O1-NiO2 (space group P-3m1), Ti substituting for Ni, 1 in 9
functional: r²SCAN+D3(BJ)
lattice parameter along the a axis: 2.800 Å
cell parameter along the c axis: 4.387 Å
average bond length at the dopant site (6 nearest neighbors): 1.953 Å
lattice volume change on a per-atom basis: 2.209 %

Ca3AuSn3Ge2 (space group P-62m), (10-10) surface, 19.6 Å film
functional: DFT-r2SCAN
surface energy per unit area: 0.5 J/m^2

Sr2Bi2O5 (space group P21/c), substitutional zinc impurity at the bismuth site, 1/8 substitution
functional: DFT-r2SCAN
lattice parameter along the a axis: 7.254 Å
length of lattice vector b: 7.060 Å
cell parameter along the c axis: 6.066 Å
average bond length at the dopant site (4 nearest neighbors): 1.989 Å
lattice volume change on a per-atom basis: -1.470 %

Ni2Cu4Al (space group R3m)
functional: EAM (force field)
remark: without LO-TO splitting
highest optical phonon frequency at Γ: 293 1/cm

Y2Ag2Te3S (space group Cm)
functional: DFT-PBEsol
CBM effective mass: 0.68 m0

CaMg5P4 (space group P-3m1), (11-20) slab, 6.3 Å thick film
functional: DFT-r2SCAN
IP: 4.7 eV

L10 CoNi (space group P4/mmm)
functional: DFT-PBEsol
magnetization M: 1.1 Bohr magnetons per atom
experiment: CoNi (alloy, Fm-3m): saturation moment per atom = 1.235 μB (magnetic induction)

KHBr2 (space group I4/mcm)
functional: DFT-PBEsol
lowest ω_opt(Γ) (< 0 if imaginary): 37.15 1/cm

SrNiS3 (space group P63/mmc)
functional: PBEsol+DMFT
maximum dynamically screened moment of a d shell in the paramagnetic state: 0.053 μ_B
max. instantaneous d moment: 1.024 μ_B
quasiparticle mass enhancement 1/Z: 1.048

HfS2 (space group Cmc21)
functional: optPBE-vdW
calculated E_gap: 1.2 eV
experiment: HfS2 (P-3m1): band gap = 1.96 eV

Ni3InN (space group Pm-3m), Sc substituting for In, 1 in 8
functional: DFT-PBEsol
substitution energy E_sub: -1.0 eV

titanium disilicide (space group P3212), substitutional tin impurity at the titanium site, 1/9 substitution
functional: r²SCAN+SOC
electronic density of states near the Fermi level (within about 0.4 eV): 0.360 states/eV per atom

BeZnSn2As4 (space group I-4)
functional: r²SCAN+SOC
hole conductivity effective mass (directional harmonic mean): 0.116 m0

Pt7In (space group Fm-3m), substitutional cadmium impurity at the indium site, 1/8 substitution
functional: DFT-PBEsol
electronic density of states near the Fermi level (within about 0.4 eV): 1.141 states/eV per atom

beta-MoGe2 (space group I4/mmm), Si substituting for Ge, 1 in 18
functional: r²SCAN+D3(BJ)
electronic density of states near the Fermi level (within about 0.4 eV): 0.186 states/eV per atom

InAl3P2As2 (space group Cm), (010) slab, 10.0 Å thick film
functional: DFT (LDA)
remark: doubtful: it includes the strain energy of another functional's geometry
surface energy per unit area: 0.9 J/m^2